At the r²SCAN+rVV10 level, RbPbTlBr6 (P312) (+1.5% biaxial strain in the (11-20) plane) shows a theoretical minimum direct band gap of 1.871 eV.
At the HISS level, Ti3Se2S4 (C2/m) (at 1 GPa) (remark: doubtful) shows a theoretical minimum direct band gap of 1.260 eV.
According to HSE06+D3(BJ), N2S3O (Cc) (at 4 GPa) has a theoretical minimum direct band gap of 3.068 eV.
According to GW (G0W0@PBE), AlB₂PAs₂ (Imm2) (+2% axial strain along [010] at fixed cross-section) has a theoretical minimum direct band gap of 1.839 eV.
According to HSE06, CuScSe₂ (Pnma) has a theoretical minimum direct band gap of 1.956 eV.
At the PBE0 level, BiBeLi (P6₃mc) shows a theoretical minimum direct band gap of 1.866 eV.
According to r²SCAN+rVV10, ZnGeO3 (Pmma) has a theoretical minimum direct band gap of 1.579 eV.
According to HSE06, K2RbSc3Te6 (Cm) has a theoretical minimum direct band gap of 2.211 eV.
At the HSE12 level, CuAlSiSe4 (I-4) shows a theoretical minimum direct band gap of 3.425 eV, a hole eff. mass (directional harmonic avg.) of 0.714 m0, a G_VRH of 28.82 GPa, an isotropic Young's modulus in the Voigt–Reuss–Hill (VRH) scheme of 70.88 GPa, an elastic stiffness constant C11 of 67.07 GPa and an elastic stiffness constant C12 of 26.81 GPa.
At the r2SCAN level, K2HgSnSe4 (I-42m) (at 1 GPa) shows a theoretical minimum direct band gap of 2.036 eV.
At the HSE06 level, HgCdMg₂Se₄ (I4̄) shows a theoretical minimum direct band gap of 2.042 eV.
At the PBEsol level, Ba₂Cs₂AsSb (P4mm) (under 1 GPa) shows a theoretical minimum direct band gap of 0.948 eV.
According to GW (G0W0@HSE06), B5N3PAs (Imm2) (at 2 GPa) has a theoretical minimum direct band gap of 1.580 eV.
According to HSE06, Zn₄PbS₃Se₂ (C2/m) has a theoretical minimum direct band gap of 1.225 eV and a hole eff. mass (directional harmonic avg.) of 0.319 m0.
According to HSE06, BiRbK₂F₆ (R3) (+3% biaxial strain parallel to (112̄0), zero out-of-plane strain) has a theoretical minimum direct band gap of 6.247 eV.
When unstrained VScO4 (I41/amd) is measured, the optical gap is 3.49 eV (77 K, lowest band of the luminescence excitation spectrum). According to MN15-L, VScO₄ (P2/c) (under uniaxial strain of -1.6% in the [010] direction) has a theoretical minimum direct band gap of 2.860 eV.
According to M08-SO, Cd₅S₂Se₂Te (Imm2) has a theoretical minimum direct band gap of 2.789 eV.
According to HSE06, Ge₃N₂O₃ (Cmcm) has a theoretical minimum direct band gap of 3.412 eV, a G_VRH of 81.38 GPa, an isotropic Young's modulus in the Voigt–Reuss–Hill (VRH) scheme of 212.1 GPa, a ν_H of 0.303, a longitudinal sound velocity v_l (polycrystalline) of 7.075 km s⁻¹ and an isotropic aggregate V_S of 3.760 km s⁻¹.
At the vdW-DF2 level, ZrTe2S6 (C2/m) shows a theoretical minimum direct band gap of 1.131 eV.
According to r2SCAN, Na2AgBi (Cmcm) has a theoretical minimum direct band gap of 0.924 eV.
At the HISS+SOC level, SAt (P1̄) shows a theoretical minimum direct band gap of 2.409 eV.
According to PBEsol0, KGeO6I (P312) has a theoretical minimum direct band gap of 5.822 eV, a G_VRH of 34.45 GPa, an isotropic Young's modulus in the Voigt–Reuss–Hill (VRH) scheme of 88.16 GPa, an elastic stiffness constant C11 of 216.5 GPa, an elastic stiffness constant C12 of 95.81 GPa and an elastic stiffness constant C13 of 19.91 GPa.
At the HSE06 level, BiTlK₂I₄Br₂ (P1) shows a theoretical minimum direct band gap of 2.705 eV.
According to HISS, GaInAsP (P4̄m2) (under uniaxial strain of +1.5% in the [001] direction) has a theoretical minimum direct band gap of 1.602 eV, a total energy per atom referenced to zero strain of 1.433 meV/atom and a uniaxial stress σ (positive in tension) of 1.307 GPa.